DFT-PBE predicts that Na3OI (space group Pm-3m) (biaxial ε_∥ = -1.2%, (001) plane) has a lowest q = 0 optical phonon frequency ν_opt (minus sign if imaginary) of 96.91 1/cm, an average ε_∞ of 3.671, a polarization-averaged long-wavelength refractive index of 1.916 and a birefringence (n_e − n_o) of 0.008.

PET-OMat-S (machine-learned potential) predicts that ordered Sc0.4In0.4Al0.2N (space group R3m) has a lowest q = 0 optical phonon frequency ν_opt (minus sign if imaginary) of 87.84 1/cm.

DFT-PBE predicts that rhombohedral LaAlO3 (space group R-3c) has a lowest q = 0 optical phonon frequency ν_opt (minus sign if imaginary) of 27.15 1/cm, an average ε_∞ of 4.704, a polarization-averaged long-wavelength refractive index of 2.169 and a birefringence (n_e − n_o) of -0.021. Experiment gives LaAlO3 (R-3c) an electronic permittivity of 4.51 (perovskite, single crystal, FTIR reflectivity with factorized TO-LO fit) and a refractive index of 2 (single crystal, at 611 nm).

r2SCAN+D3(BJ) predicts that demicheleite-(Br) (BiSBr) (space group Pnma) has a lowest q = 0 optical phonon frequency ν_opt (minus sign if imaginary) of 26.94 1/cm.

DFT-r2SCAN gives a 2D slab of ordered In0.5Ga0.5S (in-plane ε_xx = ε_yy = -1%) a lowest q = 0 optical phonon frequency ν_opt (minus sign if imaginary) of 57.69 1/cm.

revPBE+D3(BJ)-ATM predicts that ordered Sc0.5In0.5N (space group P3m1) (biaxial ε_∥ = -2%, (0001) plane) has a lowest q = 0 optical phonon frequency ν_opt (minus sign if imaginary) of 107.1 1/cm and an average ε_∞ of 6.679.

DFT-PBEsol gives KSr2AsI2 (space group P-6m2) a lowest q = 0 optical phonon frequency ν_opt (minus sign if imaginary) of 44.39 1/cm.

DFT-PBEsol predicts that In3PAsSb (space group Imm2) has a lowest q = 0 optical phonon frequency ν_opt (minus sign if imaginary) of 40.03 1/cm.

DFT-r2SCAN gives HfSiC2 (space group P63mc) (+1.5% (10-10) biaxial strain, out-of-plane dimension fixed) a lowest q = 0 optical phonon frequency ν_opt (minus sign if imaginary) of 52.29 1/cm, an average ε_∞ of 10.79 and a polarization-averaged long-wavelength refractive index of 3.285.

DFT (LDA) gives NaTaSO2 (space group P4/mmm) a lowest q = 0 optical phonon frequency ν_opt (minus sign if imaginary) of -149.8 1/cm.

DFT (LDA) predicts that ZnGeN2 (space group R3m) (biaxial ε_∥ = +0.8%, (0001) plane) has a lowest q = 0 optical phonon frequency ν_opt (minus sign if imaginary) of 123.2 1/cm.

DFT-PBEsol predicts that MgPbO2 (space group P4/nmm) has a lowest q = 0 optical phonon frequency ν_opt (minus sign if imaginary) of -91.62 1/cm and an average ε_∞ of 4.441.

PET-MAD-S 1.6 (machine-learned potential) gives ordered CoGa0.5Al0.5 (space group P4/mmm) (biaxial ε_∥ = +2%, (110) plane) a lowest q = 0 optical phonon frequency ν_opt (minus sign if imaginary) of 172.8 1/cm.

WC gives Ru a lowest q = 0 optical phonon frequency ν_opt (minus sign if imaginary) of 201.0 1/cm.

MACE-MPA-0 (machine-learned potential) gives GdGa2AlO6 (space group R3) a lowest q = 0 optical phonon frequency ν_opt (minus sign if imaginary) of 125.6 1/cm.

MACE-MPA-0 (machine-learned potential) predicts that LuGa3O6 (space group Cm) has a lowest q = 0 optical phonon frequency ν_opt (minus sign if imaginary) of 56.70 1/cm.

revPBE gives NiPd2Zn (space group P4/mmm) a lowest q = 0 optical phonon frequency ν_opt (minus sign if imaginary) of 19.70 1/cm.

PET-OMat-S (machine-learned potential) predicts that PbHfH6 (space group R-3m) has a lowest q = 0 optical phonon frequency ν_opt (minus sign if imaginary) of -37.83 1/cm.

MACE-MPA-0 (machine-learned potential) predicts that IrCu5 (space group R-3m) has a lowest q = 0 optical phonon frequency ν_opt (minus sign if imaginary) of -85.97 1/cm.

DFT-PBEsol predicts that Cu4NH (space group P-43m) has a lowest q = 0 optical phonon frequency ν_opt (minus sign if imaginary) of 59.77 1/cm.

DFT (LDA) predicts that LiAgCl2 (space group R-3m) has a lowest q = 0 optical phonon frequency ν_opt (minus sign if imaginary) of 99.23 1/cm.

MACE-MPA-0 (machine-learned potential) predicts that PbGe3O8 (space group Cmmm) has a lowest q = 0 optical phonon frequency ν_opt (minus sign if imaginary) of 91.78 1/cm.

SevenNet-l3i5 (machine-learned potential) predicts that hexagonal WSi2 (biaxial ε_∥ = +2.4%, (0001) plane) has a lowest q = 0 optical phonon frequency ν_opt (minus sign if imaginary) of 87.59 1/cm.

MACE-MPA-0 (machine-learned potential) gives Rb3K3Ag2O2 (space group P4mm) a lowest q = 0 optical phonon frequency ν_opt (minus sign if imaginary) of 34.74 1/cm.